Calculated properties

GePTe₃ in R3̄, +1.5% biaxial strain in the (0001) plane | LDA (remark: without LO-TO splitting) | highest Γ-point phonon frequency 292 cm⁻¹
Ta4CuNiAl4 in Amm2 | r2SCAN | density 10.41 g/cc | mean nearest-neighbour distance 2.658 Å | length of lattice vector a 4.011 Å | cell length b 4.014 Å | lattice parameter c 18.90 Å | avg. NN distance at the Ni site (12 neighbors) 2.676 Å
MgRh₆Si₄ in P6̄m2 | r²SCAN+SOC | calculated band gap 0.00 eV
GaNbO₄ in C2/m | PBEsol | mean clamped-ion dielectric constant 4.574 | long-wavelength refractive index n_∞ averaged over polarisation directions 2.139
FeLiO₆Ti₂ in R3 | PBEsol (remark: not the ground state) | calculated band gap 0.76 eV
Ga₂Se₂Te in Immm, on the lattice of Sc2Se2Te | HSE06 | calculated band gap 0.00 eV
CaSe₃Sr₂ in P3̄m1 | PBEsol | E_form -2.05 eV per atom
MoN2F4 in P-1, at 2 GPa | rVV10 (remark: without LO-TO splitting) | highest Γ-point phonon frequency 2322 cm⁻¹
CHf₃N₃Nb in Pm3̄m | r²SCAN+SOC | E_form -1.54 eV per atom
Mo₂Si in I4/mcm | vdW-DF3-opt1 | E_form -0.29 eV per atom
C₂N₂TaTi₃ in P4/mmm | r2SCAN | N(E) within ~0.2 eV of E_F 0.347 states/eV per atom
B2 MnRh, on the lattice of RhGa | r2SCAN | N(E) within ~0.2 eV of E_F 0.768 states/eV per atom | Fermi-surface average of v_F 4.213 10⁵ m/s | spin polarization near the Fermi level 72.03 % | largest local spin magnetic moment μ_spin 3.725 μB [experimental value: unstrained MnRh (tetragonal CuAu (L1_0) type, P4/mmm): ordered moment = 2.3 μB (for Mn, 77 K, neutron diffraction)]
Al₂As₃Ga₂Sb in C2, -2% biaxial strain in the (001) plane | HSE06 | lowest optical phonon frequency at Γ (imaginary shown as negative) 77.99 cm⁻¹
Ca₂FN in R3̄m | PET-OMAD-S (machine-learned potential) (remark: without LO-TO splitting) | highest Γ-point phonon frequency 476 cm⁻¹
Cu4TiTe4 in I-42m, at 8 GPa | PET-OMAD-S (machine-learned potential) | V/N 20.9 Å³/atom
AuCa₂NPt in P4/mmm, on the lattice of Ca2NiAuN | r2SCAN | c-axis resistivity–mean free path product 8.895 10⁻¹⁶ Ω m²
CdTe₂Zn in P4̄m2 | TM | energy difference ΔE with respect to the R3m phase -9.27 meV atom⁻¹
YScZnAg in P4mm | PBEsol | ⟨ρλ⟩ (orientational average) 15.61 10⁻¹⁶ Ω m² | ρ_0λ within the basal plane 12.71 10⁻¹⁶ Ω m² | c-axis resistivity–mean free path product 28.77 10⁻¹⁶ Ω m² | VRH Poisson's ratio 0.316 | aggregate compressional wave velocity V_P 4.411 km s⁻¹ | speed of sound (shear waves, polycrystal) 2.288 km s⁻¹
Cd₃Mg₃Se₅Te in P3m1, -0.8% uniaxial strain along [0001] | HSE06 | lowest optical phonon frequency at Γ (imaginary shown as negative) 23.50 cm⁻¹
Al₄CN₂O in I4̄2m, at 12 GPa | r2SCAN | lowest optical phonon frequency at Γ (imaginary shown as negative) 321.6 cm⁻¹ | direction-averaged lattice contribution to the thermal conductivity at 300 K 152.7 W/m-K | in-plane (⊥ c) lattice thermal conductivity at 300 K 154.1 W/m-K | κ_ph ∥ c at 300 K 150.0 W/m-K | directionally averaged lattice thermal conductivity at 300 K without isotope scattering 153.0 W/m-K
3R-CuLaO₂, +3% uniaxial strain along [11-20], other dimensions held | HSE06 (remark: without LO-TO splitting) | highest Γ-point phonon frequency 627 cm⁻¹ [experimental value: unstrained CuLaO2 (3-layer polytype, R-3m): highest zone-centre phonon = 652 cm⁻¹ (powder, Raman)]
CsI₆InSr in P312 | PBEsol | mean clamped-ion dielectric constant 3.462 | long-wavelength refractive index n_∞ averaged over polarisation directions 1.861
Hf2MoAg in P4/mmm | PBEsol+DMFT | largest paramagnetic-state d-shell local moment at long times 0.087 μB | max. instantaneous d moment 1.689 μB | m*/m_band 1.035
MnMo₂Ta in Immm | r²SCAN+rVV10 | N(E) within ~0.2 eV of E_F 0.581 states/eV per atom | Fermi-surface average of v_F 5.978 10⁵ m/s